{"formula": "Li (001)", "sg": "Fm-3m", "case": "8.6 Å thick film", "xc": "DFT (PBEsol)", "work function [eV]": 3.1, "measured": "Li (phase not stated): work function 2.9 eV (polycrystal, flagged as not well substantiated, field emission)"}
{"formula": "HfZrCN", "sg": "P4/mmm", "case": "neutral vacancy on the N sublattice, 32 atoms per supercell, pure elements as reference", "xc": "PET-MAD-S 1.6 (machine-learned potential)", "formation energy [eV]": 3.9}
{"formula": "ordered Hf0.5Ti0.5O2 (100)", "sg": "I-4m2", "case": "7.8 Å thick film", "xc": "PBE+U", "calculated band gap [eV]": 3.1, "measured": "Hf0.5Ti0.5O2 (orthorhombic, Pbcn): optical gap 3.42 eV (film, annealed, indirect allowed transition, XPS Hf:Ti 0.38:0.62, optical absorption)"}
{"formula": "ordered Hf0.5Zr0.5O2", "sg": "P21", "xc": "PBE0@PBE", "calculated widest gap near the Fermi level [eV]": 6.394, "calculated gap between filled and empty levels [eV]": 6.394}
{"formula": "CrBr2Cl", "case": "two-dimensional crystal", "xc": "hybrid DFT (HSE06)", "net magnetic moment [μB per atom]": 0.8}
{"formula": "Pt", "sg": "Fm-3m", "case": "(110) surface, 4.2 Å film", "xc": "DFT (PBE)", "density of states within about 0.2 eV of the Fermi level [states/eV per atom]": 2.530}
{"formula": "monoclinic Ga2O3 (001)", "case": "11.3 Å thick film", "xc": "HSE06@PBE", "ionization potential [eV]": 8.2}
{"formula": "ordered NbAs0.25P0.75", "sg": "C2", "case": "Hf replacing Nb (site 2 of 3), doped with 12.5% hafnium", "xc": "DFT (PBE)", "lattice constant a [Å]": 4.791, "lattice constant b [Å]": 11.61, "lattice constant c [Å]": 4.792, "mean distance from the doped site to its 6 nearest neighbours [Å]": 2.621, "change in volume per atom [%]": 1.689}
{"formula": "Ge2PBr", "case": "I replacing Br in a sheet, 1 in every 8 substituted", "xc": "DFT (PBEsol)", "substitution energy [eV]": 0.3}
{"formula": "2H delafossite CuGaO2", "case": "F replacing O, doped with 6.25% fluorine", "xc": "DFT (PBEsol)", "lattice constant a [Å]": 2.990, "lattice constant c [Å]": 11.55, "mean distance from the doped site to its 4 nearest neighbours [Å]": 2.094, "change in volume per atom [%]": 2.176}
{"formula": "ZrSiO4", "sg": "Imm2", "case": "Sb substituting for Zr, under -1.5% of biaxial strain in the (110) plane (on the ordered crystal's own axes), 12.5% Sb", "xc": "DFT-LDA", "net spin moment of the cell [μB]": 1, "largest spin moment on one atom [μB]": 0.442}
{"formula": "MnTiO3", "sg": "R3c", "case": "neutral Mn on the Ti site, 40-atom simulation cell", "xc": "DFT (r2SCAN)", "remark": "doubtful", "calculated widest gap near the Fermi level [eV]": 0.536}
{"formula": "Pd (001)", "case": "13.8 Å thick film", "xc": "DFT (PBE)", "mean distance to the nearest neighbour [Å]": 2.774, "distance between the film's outermost nuclei [Å]": 11.75, "shortest distance between two atoms [Å]": 2.767}
{"formula": "spinel CdAl2S4", "sg": "Fd-3m", "xc": "PBE0@PBE", "calculated band gap [eV]": 4.2, "measured": "CdAl2S4 (I-4): optical gap 3.94 eV (assuming a direct transition, at 85 K, from optical transmittance and reflectance, on a single crystal)"}
{"formula": "CuAgO", "sg": "Cmme", "xc": "DFT (r2SCAN)", "calculated band gap [eV]": 0.6}
{"formula": "karelianite (V2O3)", "case": "(0001) slab, 9.6 Å thick film", "xc": "DFT (PBE)", "density of states within about 0.2 eV of the Fermi level [states/eV per atom]": 0.517, "spin polarisation near the Fermi level [%]": 79.02}
{"formula": "BaPbHf2O6", "sg": "I4mm", "xc": "DFT-LDA", "formation energy [eV per atom]": -3.4}
{"formula": "CoAg (11-20)", "sg": "R-3m", "case": "4.1 Å thick film", "xc": "WC", "work function [eV]": 4.1}
{"formula": "TiTaSi4 (010)", "sg": "Amm2", "case": "3.6 Å thick film", "xc": "DFT (PBE)", "mean distance to the nearest neighbour [Å]": 2.474, "distance between the film's outermost nuclei [Å]": 3.365, "shortest distance between two atoms [Å]": 2.368}
{"formula": "InSn", "sg": "C2/m", "xc": "DFT (PBEsol)", "shortest distance between two atoms [Å]": 3.286}
{"formula": "wolframite InTaO4", "xc": "DFT-LDA", "calculated band gap [eV]": 3.6}
{"formula": "TaV (100)", "sg": "Cmmm", "case": "8.0 Å thick film", "xc": "DFT (PBEsol)", "work function [eV]": 3.8}
{"formula": "ThCoSi3 (100)", "sg": "I4mm", "case": "12.4 Å thick film", "xc": "DFT (r2SCAN)", "density of states within about 0.2 eV of the Fermi level [states/eV per atom]": 0.371}
{"formula": "ScSbSeTe2", "sg": "R3m", "case": "sheet, 2 layers", "xc": "PBE+D3(BJ)", "remark": "doubtful", "work function [eV]": 5.6}
{"formula": "Al2GaB3N3As3", "sg": "P-62m", "xc": "PBE+D3(BJ)", "bulk modulus [GPa]": 79}
{"formula": "LuY2Ni3Sb3 (11-20)", "sg": "P3m1", "case": "6.7 Å thick film", "xc": "DFT (PBE)", "calculated band gap [eV]": 0.0}
{"formula": "HfSnS2Se2", "sg": "Pm", "xc": "r2SCAN+rVV10", "remark": "doubtful: it includes the strain energy of another functional's geometry", "formation energy [eV per atom]": -1.1}
{"formula": "Hf2ZrSnO8", "sg": "Pmmm", "xc": "DFT (PBEsol)", "mean electronic relative permittivity": 4.729, "long-wavelength refractive index (mean over directions)": 2.175}
{"formula": "ringwoodite (Mg2SiO4)", "xc": "rigid-ion Morse (force field)", "longitudinal speed of sound in a polycrystal [km/s]": 9.540, "transverse speed of sound in a polycrystal [km/s]": 5.351, "elastic Debye temperature [K]": 832.0, "measured": "longitudinal speed of sound 9.86 km/s (ringwoodite, 298 K, isotropic aggregate), transverse speed of sound 5.78 km/s (ringwoodite, 298 K, isotropic aggregate), Debye temperature 1019 K (spinel (γ), 350 to 700 K, calorimetric, mean over 350-700 K, from heat capacity)"}
{"formula": "HfSSe", "sg": "P63mc", "xc": "PBE+D3(BJ)", "volume [Å³ per atom]": 23}
{"formula": "rhombohedral Ca3SiO5", "case": "As replacing O (site 1 of 9), 1 in every 15 substituted", "xc": "DFT (r2SCAN)", "remark": "doubtful: it includes the strain energy of another functional's geometry", "substitution energy [eV]": 7.6}
{"formula": "AlN", "xc": "GW (G0W0@PBE)", "calculated band gap [eV]": 5.6, "measured": "band gap 6.2 eV (adamantine, 300 K)"}